Q: What does optB88-vdW give for MgAgAs-type hafnium nickel stannide (remark: without LO-TO splitting)?
A: The top optical phonon is 202 cm⁻¹.

Task: estimate the rev-vdW-DF2 result for ordered W0.5Mo0.5S2 [P-6m2] (remark: without LO-TO splitting).
Answer: top optical phonon 460 cm⁻¹

Task: estimate the PET-MAD-S 1.6 (machine-learned potential) result for Ga4As3F3 [C2] (remark: without LO-TO splitting).
Answer: top optical phonon 465 cm⁻¹

Q: What does DFT (PBEsol) give for TbAl4 [Imma] (-3% biaxial strain in the (001) plane)?
A: The lattice constant a is 4.262 Å, the lattice constant b is 5.975 Å, the lattice constant c is 13.86 Å, the density is 5.024 g/cm³, the mean distance to the nearest neighbour is 2.729 Å and the shortest distance from Al to its first shell of neighbours is 2.578 Å.
In the lab, unstrained TbAl4 (phase not stated) shows a density of 4.661 g/cm³ (X-ray density).

Q: What does PBE+U give for GaYEuSi3 [Pnma]?
A: The lattice constant a is 6.731 Å, the lattice constant b is 4.288 Å and the lattice constant c is 17.91 Å.

Task: estimate the PET-OMat-S (machine-learned potential) result for ZnCd2S2Se [Imm2] (+3% uniaxial strain along [100], other dimensions held).
Answer: energy relative to the unstrained cell 5.864 meV/atom and uniaxial stress, positive in tension 2.421 GPa

Q: What does DFT (PBEsol) give for HfTeF2 [P4/mmm] (remark: doubtful: the gap is so narrow that the bands may be crossed or inverted)?
A: The calculated band gap is 0.05 eV.

Q: What does DFT-LDA give for IrMoSiGe [Pmm2] (at 3 GPa)?
A: The density of states within about 0.4 eV of the Fermi level is 0.537 states/eV per atom.

Task: estimate the MACE-MPA-0 (machine-learned potential) result for NbBiBa2O6 [Fm-3m] (remark: without LO-TO splitting).
Answer: top optical phonon 743 cm⁻¹

Q: What does DFT (PBE) give for CdCo2O3 [Cm]?
A: The density is 5.763 g/cm³, the mean distance to the nearest neighbour is 2.002 Å, the lattice constant a is 12.41 Å, the lattice constant b is 3.333 Å, the lattice constant c is 8.085 Å and the β of the conventional cell is 106.4 °.

Q: What does PET-OMat-S (machine-learned potential) give for RuCo3GeSi3 [R3] (+1.6% uniaxial strain along [11-20], other dimensions held)?
A: The energy relative to the unstrained cell is 2.880 meV/atom and the uniaxial stress, positive in tension is 4.742 GPa.

Task: estimate the r2SCAN meta-GGA result for Ag2SrSi2 [I4/mmm].
Answer: volume 20.2 Å³ per atom
As measured, it has a volume of 20.11 Å³/atom (diffraction).

Task: estimate the DFT (PBE) result for ordered Sn0.0625Ge0.5625Si0.375 [P3m1].
Answer: lattice constant a 4.024 Å, lattice constant c 26.45 Å, density 4.213 g/cm³, mean distance to the nearest neighbour 2.450 Å, shortest distance from Ge to its first shell of neighbours 2.405 Å and longest distance from Ge to its first shell of neighbours 2.570 Å

Task: estimate the DFT-LDA result for Pd2Ni2GeSi3 [Pm] (+0.75% biaxial strain in the (010) plane).
Answer: volume 13.3 Å³ per atom

Q: What does HSE06 hybrid DFT give for Pb3SeTe2 [P3m1]?
A: The calculated smallest direct gap is 1.479 eV.

Task: estimate the DFT (PBE) result for TaNbAsP [Cm].
Answer: energy of formation -0.79 eV per atom

Q: What does optB88-vdW give for AlGa2InSb4 [Pmm2] (remark: doubtful: it includes the strain energy of another functional's geometry)?
A: The energy of formation is -0.14 eV per atom.

Q: What does r2SCAN meta-GGA give for ReWS4 [P-6m2] (remark: doubtful: it includes the strain energy of another functional's geometry)?
A: The energy of formation is -0.61 eV per atom.

Task: estimate the DFT (PBE) result for BeZnSeTe [P3m1].
Answer: calculated smallest direct gap 1.308 eV

Q: What does DFT (PBEsol) give for CoBiS3 [P4mm] (+2% uniaxial strain along [001]) (remark: doubtful)?
A: The energy relative to the unstrained cell is 0.645 meV/atom.

Q: What does DFT (PBEsol) give for CoTiSi [Pnma]?
A: The volume is 12.6 Å³ per atom.

Q: What does r2SCAN meta-GGA give for ruthenium monosilicide [F-43m]?
A: The calculated smallest direct gap is 0.436 eV.
When RuSi (P213) is measured, the band gap is 0.26 eV (electrical transport).

Task: estimate the vdW-DF2 result for NbPCl [P3m1].
Answer: density of states within about 0.2 eV of the Fermi level 1.547 states/eV per atom and mean Fermi velocity 1.332 10⁵ m/s

Task: estimate the DFT (PBE) result for Al5CuAg4 [P-6m2].
Answer: calculated band gap 0.00 eV

Q: What does MACE-MPA-0 (machine-learned potential) give for Nb2BiNaO6 [P4mm]?
A: The energy of formation is -2.18 eV per atom.

Task: estimate the PET-MAD-S 1.6+D3(BJ) (machine-learned potential) result for Sc2GaY3N6 [Cm].
Answer: energy of formation -1.76 eV per atom

Q: What does HSEsol give for titanium(IV) oxide [P6_222]?
A: The calculated band gap is 4.84 eV.
Experiment gives TiO2 (phase not stated) a band gap of 3.2 eV.

Q: What does HSE06 hybrid DFT give for a free-standing 2D crystal of stannous sulfide (+3.2% uniaxial strain along a shortest lattice vector, other dimensions held) (remark: doubtful: the k-points may have missed a band edge, or a crossing of bands)?
A: The calculated band gap is 1.85 eV.

Task: estimate the DFT-LDA result for L12 FeNi3 (-1.5% biaxial strain in the (001) plane).
Answer: density of states at the Fermi level 0.790 states/eV per atom, mean Fermi velocity 2.979 10⁵ m/s, spin polarisation near the Fermi level -61.14 % and largest spin moment on one atom 2.807 μB
When unstrained FeNi3 (Pm-3m) is measured, the ordered moment is 3 μB (for Fe, ordered alloy, approximate value, neutron scattering).

Q: What does EAM (force field) give for B2 NiAl [Pm-3m]?
A: The volume is 13.3 Å³ per atom.
In experiments on it, the volume is 11.96 Å³/atom (diffraction).

Task: estimate the HSE06@PBE result for ordered W0.75Mo0.25Se2 [P-6m2] (+1% biaxial strain in the (0001) plane, other dimensions held).
Answer: calculated band gap 1.23 eV

Task: estimate the DFT (PBEsol) result for NaAgSe [Pmmm] (at 15 GPa).
Answer: volume 21.0 Å³ per atom